Simulation summary

Within WC, 1T-PdTe₂ is found to have a resistivity–mean free path product in the basal plane of 12.05 10⁻¹⁶ Ω m² and a ρλ product along [001] of 13.12 10⁻¹⁶ Ω m².
Within HSE06@PBE, Cs3Sb in P63/mmc is found to have a computed min. direct gap of 0.798 eV. In the lab, Cs3Sb (alloy, Fd-3m) shows a band gap of 1.6 eV (300 K).
Within DFT (PBEsol), hcp Lu is found to have a volume per atom of 27.5 A^3/atom. Experimentally, it has a volume of 29.69 Å³/atom (diffraction).
Within revPBE, NaNSe₃ in R-3c (remark: doubtful: it relaxed to a cell whose proportions differ from the given one's by over 8%) is found to have an enthalpy of formation of 0.18 eV per atom.
Within LAK, LiScS₂ in R-3m is found to have a computed min. direct gap of 3.103 eV.
Within PET-MAD-S 1.6 (machine-learned potential), MgGeN₂ in R3m (under biaxial strain of +2.4% in the (0001) plane) is found to have a volume per atom of 12.4 A^3/atom.
Within DFT (PBEsol), CuY in Pm-3m (remark: without LO-TO splitting) is found to have a highest-frequency Γ mode without LO–TO splitting of 149 1/cm.
ilmenite-type MgGeO₃ (at p = 8 GPa) was studied in GLLB-SC, where its harmonic mean of the directional hole effective masses equals 2.229 m0.
hexagonal ReB₂ (at p = 12 GPa) was studied in r2SCAN meta-GGA, where its volume per atom equals 8.8 A^3/atom. In the lab, ReB2 (P63/mmc) at ambient pressure shows a volume of 9.08 Å³/atom (diffraction).
TaWNbRu in F-43m was studied in r2SCAN meta-GGA, where its room-temperature resistivity equals 18.1 μΩ-cm.
Within PET-OMAD-S (machine-learned potential), La₂Bi in I4/mmm is found to have a G_Hill of 9.98 GPa, a Young's modulus (Voigt–Reuss–Hill average) of 27.90 GPa, an elastic stiffness coefficient c11 of 80.14 GPa, an elastic stiffness coefficient c12 of 23.27 GPa, an elastic stiffness coefficient c13 of 30.43 GPa and an elastic stiffness coefficient c33 of 84.35 GPa.
Within DFT (PBEsol), Ga₂AlN₃ in P3m1 (under biaxial strain of -1% in the (0001) plane) is found to have a volume per atom of 10.9 A^3/atom.
Within DFT-LDA, Ag is found to have an electronic density of states near the Fermi level (within about 0.2 eV) of 0.251 states/eV per atom, an average Fermi velocity of 14.75 10⁵ m/s, a Drude plasma energy ħω_p averaged over directions of 9.451 eV and a direction-averaged ρλ of 8.230 10⁻¹⁶ Ω m². Experimentally, it has a plasma energy of 9 eV (approximate, Drude plasma energy).
Within DFT (PBEsol), ZrTa₂B₆ in R-3m is found to have an incompressibility of 297 GPa.
GaBP₂ in R3m was studied in r2SCAN+rVV10, where its harmonic mean of the directional hole effective masses equals 0.262 m0.
SrCAs₂ in R-3m was studied in DFT (PBEsol), where its harmonic mean of the directional hole effective masses equals 0.181 m0, its elastic stiffness coefficient c11 equals 28.45 GPa, its elastic stiffness coefficient c12 equals 23.83 GPa, its elastic stiffness coefficient c13 equals 22.04 GPa and its elastic stiffness coefficient c33 equals 41.73 GPa.
fluorite-type LaH₂ in Fm-3m ((001) biaxial strain, ε_∥ = +3%, ε_⊥ = 0) was studied in SevenNet-0 (machine-learned potential), where its frequency of the lowest Γ-point optical mode (negative values denote imaginary frequencies) equals 490.0 1/cm.
Within DFT (PBE), Ba₂RuTaO₆ in Fm-3m is found to have a computed E_g of 0.00 eV.
Within PET-OMAD-S (machine-learned potential), rock-salt SnSe in Fm-3m is found to have an incompressibility of 57 GPa. When SnSe (Pnma) is measured, the bulk modulus is 31 GPa (isothermal).
Within r2SCAN meta-GGA, rock-salt YS in Fm-3m is found to have a Debye temperature derived from elastic moduli of 387.4 K. Experimentally, YS (Fm-3m) has a Debye temperature of 387 K (NaCl structure, from elastic constants).
CaF2-type NiSi₂ (-0.75% [001] uniaxial strain) was studied in GFN1-xTB (tight binding), where its E(ε) − E(0) equals 0.060 meV atom⁻¹ and its uniaxial stress (tension positive) equals -0.099 GPa.
rocksalt PbTe in Fm-3m was studied in DFT (PBE), where its volume per atom equals 35.3 A^3/atom. As measured, it has a volume of 33.36 Å³/atom (120 K, diffraction).
Within WC, InAl2PAs2 in P3m1 (-0.75% uniaxial strain along [1-100]) is found to have a computed E_g of 0.80 eV.
fcc ScH₂ was studied in DFT (PBEsol) (remark: without LO-TO splitting), where its highest-frequency Γ mode without LO–TO splitting equals 1205 1/cm.